Computed values

At the DFT-r2SCAN level, Er6MnTe2 in No. 189 (remark: 4f moments left out) shows a net magnetization of 0.1 μB per atom.
At the DFT-HSE06 level, ZnGa4As4S in R3m shows a maximum directional lattice thermal conductivity κ_lat at T = 300 K (BTE with HSE06 force constants) of 22.11 W/m·K.
According to DFT-r2SCAN, Ti(SeO3)2 in P21/c has a highest zone-centre vibrational wavenumber excluding the longitudinal-optical (LO) shift of 912 1/cm, an IR intensity ratio I_max(770–1250 cm⁻¹)/I_total(full spectrum) of 2 %, an IR intensity of the strongest mode between 770 and 1250 cm⁻¹ of 313 km/mol per formula unit, a volume-normalized sum of IR mode intensities from 770 to 1250 cm⁻¹ of 2.93 km/mol per Å³ and a frequency of the strongest IR mode between 770 and 1250 cm⁻¹ of 860 1/cm.
At the strained cells' levels (r2SCAN, without spin-orbit coupling) level, Cd2ZnTe3 in No. 9 shows a deformation potential constant E1 for electrons of 5.9 eV.
According to Boltzmann equation in r2SCAN, YMoB4 in Pbam (temperature: 300) has a r²SCAN-calculated mean κph at 300 K of 43.48 W/m·K, a lowest principal lattice thermal conductivity at 300 K from the phonon Boltzmann equation with r2SCAN force constants of 39.13 W/m·K, a κph anisotropy ratio (max/min, 300 K, r2SCAN-BTE) of 1.24, a mean relative phonon linewidth at 300 K (r2SCAN) of 0.4 % and a ratio of coherence conductivity κc to total lattice thermal conductivity κL at 300 K (BTE with the r2SCAN functional) of 0.67 %.
According to phonons alone in r2SCAN, at 300 K, Sc2AsS in No. 166 has a conduction-electron mean free path at 300 K calculated with r2SCAN plus any correction for spin-orbit interaction of 8.0 nm and a phonon-limited electrical resistivity at 300 K of 18.33 μΩ-cm.
At the DFT-r2SCAN level, Nb2O3 in No. 15 shows an average screening contribution to the O 1s shift of 0.61 eV.
According to DFT-r2SCAN, Ti4Ni2P3 in Amm2 has an electrical resistivity of a square nanowire 8 nm wide at 300 K (r2SCAN, with any SOC correction) of 67.3 μΩ-cm, a Drude relaxation time at 300 K (r2SCAN, with any spin-orbit correction) of 14.6 fs, a r2SCAN Ziman electron-phonon resistivity at 77 K, SOC-corrected where applicable of 7.24 μΩ-cm, a Drude plasma frequency from r2SCAN, SOC-corrected where applicable of 2.11 eV, a temperature coefficient of the phonon-limited resistivity at 300 K (r2SCAN, with any spin-orbit correction) of 0.401 % per K and a ρ_max/ρ_min over directions (r2SCAN, SOC-corrected where applicable) of 2.20.
In experiments on Li2TeO4 (P4122), the volume is 10.82 Å³/atom (diffraction). According to r2SCAN+rVV10, Li2TeO4 in No. 14 has a mean atomic volume of 11 Å3/atom.
According to DFT-r2SCAN, CaBi2Se4 in No. 62 has a mean atomic volume of 29 Å3/atom.
According to DFT-r2SCAN, Ba2B4Se13 in P21/c has an E_f of -0.7 eV/atom.
At the DFT-r2SCAN level, YSc2Zn9 in No. 166 shows an electrical resistivity of a square nanowire 8 nm wide at 300 K (r2SCAN, with any SOC correction) of 33.1 μΩ-cm, an electron mean free time in the Drude model at 300 K of 9.6 fs, a r2SCAN Ziman electron-phonon resistivity at 77 K, SOC-corrected where applicable of 3.81 μΩ-cm, a r2SCAN plasma frequency of 4.68 eV, a temperature coefficient of the phonon-limited resistivity at 300 K (r2SCAN, with any spin-orbit correction) of 0.358 % per K and a ρ_max/ρ_min over directions (r2SCAN, SOC-corrected where applicable) of 1.16.
At the r2SCAN+rVV10 level, AgHgSI in No. 19 shows a net magnetization of 0.0 μB per atom.
According to r2SCAN with spin-orbit coupling, by independent particles and with the shift to HSE06's gap, Tl2SnTeSe4 in I4/mcm (gap: HSE06, wavelength: 589, thickness: 500) has a polarization anisotropy of the absorption onset with spin-orbit coupling of 0.44 eV, an α at 589 nm with spin–orbit interaction of 27.53 per μm, a maximum theoretical photovoltaic efficiency of a 500 nm thick absorber layer including spin-orbit coupling of 17.7 % and an electronic part of the relative permittivity at the IPA level with spin-orbit effects of 12.73.
According to r2SCAN with the gap of HSE06, with independent particles, Hf3SnO8 in No. 1 has an imaginary refractive index k of the film at 193 nm of 0.24 and a thin-film refractive index (n) at λ = 193 nm of 2.61.
According to r2SCAN+rVV10, YGaTe2 in R-3m has a mass per unit volume of 5.60 g/cm^3, an E_hull (compound itself excluded from the hull) of 92 meV atom⁻¹ and a cohesive energy (E_coh) of 4.16 eV/atom.